Simulation summary

KAs4O6Cl in P6/mmm / r²SCAN+rVV10 / volume: 17.3 Å³/atom; vs expt.: volume = 17.68 Å³/atom (diffraction)
FeSi-type AlPd / r2SCAN / volume: 14.4 Å³/atom
Nb₁₃LiO₃₃ in C2/m / r2SCAN / volume: 14.1 Å³/atom
MnLa₄OSe₆ in P6₃mc / r2SCAN / volume: 24.7 Å³/atom; vs expt.: volume = 24.31 Å³/atom (diffraction)
Fe₇As₆O₂₄ in P1̄ / r²SCAN+U / volume: 12.3 Å³/atom; vs expt.: volume = 12.10 Å³/atom (293 K, diffraction)
Co₉S₈ in Fm3̄m / r2SCAN / volume: 13.5 Å³/atom; vs expt.: volume = 14.39 Å³/atom (diffraction)
SnP₂O₆F₂ in P3̄ / r²SCAN+rVV10 / volume: 13.1 Å³/atom
BaO₆ in C2/c / r2SCAN / volume: 17.9 Å³/atom